delta-TiN(001) (thickness t = 12.6 Å) was studied in DFT (PBEsol), where its E_surf equals 1.47 J/m².
Within DFT (PBEsol), HfZr2Ti3N6(100) [C2/m] (thickness t = 4.7 Å) is found to have a mean density of states in a window of roughly ±0.2 eV centred on EF of 0.518 states/eV per atom.
Within r²SCAN+D3(BJ), ordered In0.5Ga0.5Se0.5Te0.5 [R3m] is found to have a calculated band gap of 0.18 eV.
A (010) film of SrCl2 (about 13 Å thick) was studied in DFT (PBEsol), where its a equals 4.444 Å, its unit-cell edge length b equals 6.578 Å, its average nearest-neighbor distance equals 2.833 Å and its thickness d from the bottommost to the topmost atom equals 12.21 Å.
Within optB88-vdW, Ge2BiSb3Te4Se4 [Cm] (remark: doubtful: it includes the strain energy of another functional's geometry) is found to have a formation energy of -0.08 eV atom⁻¹.
Within DFT (PBE), Cd on the Ga site in In2GaSbAs2 [P3m1] (1/4 substitution) is found to have a calculated E_gap (HOMO-LUMO) of 0.000 eV.
ordered In0.5Ga0.5AlO3 [R3] was studied in MACE-MPA-0 (machine-learned potential), where its Voigt–Reuss–Hill shear modulus equals 98.39 GPa, its E_VRH equals 252.1 GPa, its largest normal-mode wavenumber at the simulation cell's Brillouin-zone center equals 671.5 cm⁻¹, its energy relative to the composition-weighted average of InAlO3 and GaAlO3 in their R3c forms equals 15.21 meV per atom, its Poisson's ratio νH in the Hill approximation equals 0.281 and its longitudinal wave velocity of the polycrystalline aggregate equals 7.618 km s⁻¹.
Hf2TiS3Se3 [Cm] was studied in hybrid DFT (HSE06), where its calculated minimum direct energy gap equals 1.064 eV.
Within LAK, ordered Mg0.5Cd0.5S [R-3m] (remark: doubtful: it includes the strain energy of another functional's geometry) is found to have a formation energy of -1.20 eV atom⁻¹.
Within PW91, fluorite-type TiH2(111) (thickness t = 12.8 Å) (remark: doubtful: it includes the strain energy of another functional's geometry) is found to have an E_surf of 1.28 J/m².
A freestanding sheet of MoO3-II (2-layer slab) was studied in rev-vdW-DF2, where its IP equals 8.68 eV. Experimentally, MoO3 (Pnma) has an ionisation energy of 9.5 eV.
Within PBE0, ordered BaZr0.5Ti0.5O3 [Fm-3m] is found to have a calculated widest DOS gap near the Fermi level EF of 4.662 eV and a calculated E_gap (HOMO-LUMO) of 4.662 eV. Experimentally, BaZr0.5Ti0.5O3 (alloy, Pm-3m) has a band gap of 3.3 eV (diffuse reflectance).
Within DFT (LDA), Sb on the Te site in CoNiTe2 [P-3m1] (Sb doping level: 8.33%) is found to have a mean density of states in a window of roughly ±0.4 eV centred on EF of 0.828 states/eV per atom.
Within rev-vdW-DF2, a sheet of FeCl2 [R-3m] (3 layers) is found to have an average nearest-neighbor distance of 2.449 Å, a thickness d from the bottommost to the topmost atom of 14.63 Å and an average spacing between adjacent layers of 5.901 Å.
Within DFT (r2SCAN), Sb on the Ge site (site 1 of 6) in SnSi5Ge6 [Pm] (1/12 substitution) is found to have a calculated widest DOS gap near the Fermi level EF of 0.279 eV and a calculated E_gap (HOMO-LUMO) of 0.000 eV.
PtCuAl4(100) [I422] (thickness t = 9.2 Å) was studied in DFT (PBE), where its E_surf equals 1.28 J/m².